r2SCAN meta-GGA predicts that rhombohedral BiFeO3 (R3c) (-1% biaxial strain in the (0001) plane) has a magnetic moment of 0.00 μ_B/atom. Experiment gives BiFeO3 (perovskite) a saturation moment per atom of 0.01 μB (in a saturating field, 5 K, weak ferromagnetism of canted antiferromagnet, epitaxial film, SQUID magnetometry).
DFT (PBEsol) gives MoAl₅ (Amm2) a V/N of 15.4 Å³ per atom. As measured, MoAl5 (R-3c) has a volume of 15.47 Å³/atom (diffraction).
r2SCAN meta-GGA predicts that tantalum disilicide (TaSi₂) (Cmcm) has a density ρ of 8.795 g/cm3, a mean NN distance of 2.514 Å, a unit cell dimension a of 3.536 Å, a unit cell dimension b of 14.24 Å, a unit-cell edge length c of 3.558 Å and a Ta-site bond length averaged over the 10 nearest neighbours of 2.707 Å. In experiments on TaSi2 (hexagonal, P6222), the density is 9.14 g/cm³ (theoretical density).
r2SCAN meta-GGA predicts that Mg₅TiSn₂ (C222) has an electronic density of states near the Fermi level (within about 0.2 eV) of 0.477 states/eV per atom, a spin polarization near EF of 1.82 % and a largest atomic spin magnetic moment of 1.434 Bohr magnetons.
DFT (PBEsol) gives wurtzite indium antimonide (+3% shear deformation between [0001] and [1-100]) (remark: doubtful: the gap is so narrow that the bands may be crossed or inverted) a calculated lowest direct bandgap of 0.038 eV. In the lab, unstrained InSb (cubic, F-43m) shows a band gap of 0.18 eV (300 K).
HISS gives Y3Fe2Zn (P4/mmm) (remark: doubtful) a V/N of 23.3 Å³ per atom.
DFT (PBEsol) gives TiZrSi₂ (C2/m) (remark: without LO-TO splitting) a highest Γ-point phonon frequency of 373 cm-1.
DFT (PBEsol) predicts that Ba₂IrPtO₆ (Fm-3m) (remark: not the ground state) has a V/N of 13.3 Å³ per atom.
WC predicts that Hf₃ZrN₄ (P4/mmm) has a calculated Eg of 0.00 eV.
DFT (PBEsol) gives La3Ni2 (Fmmm) a V/N of 24.2 Å³ per atom.
r2SCAN+D3(BJ) predicts that Mg3CdO4 (Pmmm) (-0.75% uniaxial strain along [100]) has a calculated Eg of 2.67 eV.
HSE06 hybrid DFT gives GaAl₆Sb₄As₃ (R3m) (remark: doubtful: it includes the strain energy of another functional's geometry) an E_form of -0.39 eV atom⁻¹.
DFT (PBEsol) gives GaAlSb₂ (R3m) a density ρ of 4.820 g/cm3, a mean NN distance of 2.587 Å, a unit cell dimension a of 4.351 Å, a unit-cell edge length c of 21.45 Å and a Sb-site bond length averaged over the 4 nearest neighbours of 2.712 Å.
r2SCAN meta-GGA predicts that sodium cadmium phosphate (NaCdPO₄) (I-4) (under biaxial strain of -3% in the (100) plane) (remark: without LO-TO splitting) has a highest Γ-point phonon frequency of 1033 cm-1.
BLYP gives Mg₂Cd₃S₃Se₂ (R3m) a harmonic mean of the directional hole effective masses of 0.379 m_e, a polycrystalline shear modulus in the Voigt-Reuss-Hill approximation of 18.11 GPa, a Young's modulus (Voigt–Reuss–Hill average) of 48.44 GPa, an elastic tensor component C11 of 79.47 GPa and an elastic tensor component C12 of 37.12 GPa.
r2SCAN meta-GGA gives Mo₃N (R-3c) a basal-plane resistivity due to electron-phonon scattering at 300 K of 48.13 uOhm cm, a ρc (phonon-limited, 300 K) of 33.22 uOhm cm, an electron-phonon coupling parameter of 0.867 and a 300 K electron mean free path of 2.355 nm.